DFT results

## orthorhombic Ta₅AlSi₂ (No. 69), tin-for-aluminum substitution, sublattice concentration 1/4
r2SCAN+SOC results
average DOS within approximately ±0.4 eV of the Fermi level: 0.260 states/eV per atom

## hexagonal TiNbGaC (No. 187), neutral antisite titanium on the niobium sublattice, periodic cell with 32 atoms
SG4 results
average DOS within approximately ±0.4 eV of the Fermi level: 0.335 states/eV per atom

## matlockite-type cerium(III) oxychloride
r2SCAN results
largest local magnetic moment (spin contribution): 0.972 μB

## CdMn₂Br₆, neutral cadmium-site vacancy in a sheet, periodic cell with 36 atoms
HSE06 results
calculated largest gap near E_F: 3.541 eV
net magnetic moment of the simulation cell (spin only): 38 μB
largest local magnetic moment (spin contribution): 4.590 μB

## Cu7Zn (Fm-3m), neutral Zn vacancy, 32-atom cell, Cu-rich
PBEsol results
defect formation enthalpy ΔH_f: 1.20 eV

## monoclinic W₂P₃ (No. 12), selenium-for-phosphorus substitution (site 1 of 3), sublattice concentration 1/18
PBEsol results
average DOS within approximately ±0.4 eV of the Fermi level: 0.360 states/eV per atom

## Al5P4Sb (I-4), (100) surface, 13.3 Å film
PBEsol results
electron affinity: 4.55 eV

## hexagonal RuIr₂Co₉ (No. 187)
HSE12s results
largest local magnetic moment (spin contribution): 2.378 μB

## tetragonal Be₂SnGeP₄ (No. 82)
LDA results
remark: doubtful
average electronic part of the relative permittivity: 10.89
long-wavelength refractive index n_∞ averaged over polarisation directions: 3.301

## (100) monoclinic Cd₅HgTe₆ surface (No. 5), 13.8 Å slab
r2SCAN results
electron affinity: 4.02 eV

## rhombohedral dibismuth tritelluride (No. 160), sheet, 3-layer
LDA results
electron effective mass m*: 0.07 m0

## monoclinic RbMgMnCl₆ (No. 5)
HSE06 results
atomic volume: 29.3 Å3/atom

## orthorhombic Al₄NP₂Sb (No. 25)
r2SCAN results
unit cell dimension a: 3.743 Å
b lattice parameter: 7.781 Å
c-axis lattice parameter: 5.223 Å
density: 3.336 g/cc
mean NN distance: 2.184 Å
mean nearest-neighbour (NN) distance of antimony for a coordination number of 4: 2.615 Å

## trigonal HfSTe (No. 156)
optB86b-vdW results
average DOS within approximately ±0.4 eV of the Fermi level: 0.246 states/eV per atom

## sillimanite (Al2SiO5) (Pnma), Fe substituting for Al (6-fold site), 1 in 8
HISS results
calculated largest gap near E_F: 4.909 eV
calculated E_LUMO − E_HOMO: 4.909 eV
net magnetic moment of the simulation cell (spin only): 5 μB
largest local magnetic moment (spin contribution): 4.245 μB
measured: undoped Al2SiO5 (Pnma): band gap 9.1 eV (single crystal, XPS valence edge plus core-level electron energy loss onset)

## (110) orthorhombic BaCuMnSe₃ surface (No. 63), 11.4 Å slab
r2SCAN+rVV10 results
net magnetic moment μ: 0.67 μB/atom

## (110) tetragonal InAl₅ surface (No. 123), 4.2 Å slab
r2SCAN results
work function Φ: 4.37 eV

## (100) tetragonal TaPd₈ surface (No. 139), 4.1 Å slab
v2-sregTM results
average DOS within approximately ±0.2 eV of the Fermi level: 1.264 states/eV per atom

## ZrTa3Ir4Si4 (Pm), Mo substituting for Ta (next to 6 Ir, 5 Si and 4 Ta), 1 in 6
PBEsol results
average DOS within approximately ±0.4 eV of the Fermi level: 0.404 states/eV per atom

## YRhF6 (R-3), Pb substituting for Rh, 1 in 4
r2SCAN results
unit cell dimension a: 5.313 Å
c-axis lattice parameter: 15.02 Å
average nearest-neighbor distance at the 6-coordinate dopant site: 2.220 Å
relative change in volume per atom: 4.449 %

## KNaTeBr6 (P312), (11-20) surface, 7.3 Å film
LDA results
electron affinity: 4.60 eV

## NiB2O4 (C2/c), Br substituting for O (site 1 of 2), 12.5% Br
optB86b-vdW results
remark: not the ground state
net magnetic moment of the simulation cell (spin only): 3 μB
largest local magnetic moment (spin contribution): 1.297 μB

## triclinic Cs₂Li₂SiO₄ (No. 2)
r2SCAN results
remark: doubtful
harmonic mean of the directional hole effective masses: 3.781 m0

## AgSn2 (I4/mmm)
r2SCAN+SOC results
average DOS within approximately ±0.4 eV of the Fermi level: 0.377 states/eV per atom

## rhombohedral In₃Te₄ (No. 166)
HSE06+D3(BJ) results
average DOS within approximately ±0.4 eV of the Fermi level: 0.193 states/eV per atom

## (112̄0) hexagonal ordered YTe₀.₅S₀.₅ surface (No. 194), 8.0 Å slab
PBEsol results
average DOS within approximately ±0.2 eV of the Fermi level: 0.754 states/eV per atom

## ScHfZn2 (P4/mmm), (110) surface, 9.2 Å film
HSE06 results
calculated bandgap: 0.00 eV

## thortveitite-type In2Ge2O7 (C2/m)
PBEsol results
unit cell dimension a: 6.654 Å
b lattice parameter: 8.867 Å
c-axis lattice parameter: 4.961 Å
measured: a = 6.647, b = 8.773, c = 4.918 Å (300 K, X-ray diffraction, on the paper's own axes)

## monoclinic barium diazide (No. 11), germanium-for-nitrogen substitution (site 5 of 6), sublattice concentration 1/48
AM05 results
remark: doubtful
calculated largest gap near E_F: 2.585 eV

## monoclinic Ag₂MnF₅ (No. 15)
HSE06 results
calculated largest gap near E_F: 3.808 eV
calculated E_LUMO − E_HOMO: 3.808 eV
largest local magnetic moment (spin contribution): 3.465 μB

## rhombohedral Ga₂Al₅P₄Sb₃ (No. 160)
MACE-MPA-0 (machine-learned potential) results
elastic modulus C44: 28.36 GPa
Poisson's ratio (Hill): 0.309
estimated Vickers hardness (empirical correlation): 4.635 GPa

## monoclinic Sb₃As₅Te₆ (No. 6)
HSE06 results
formation energy per atom: 0.01 eV atom⁻¹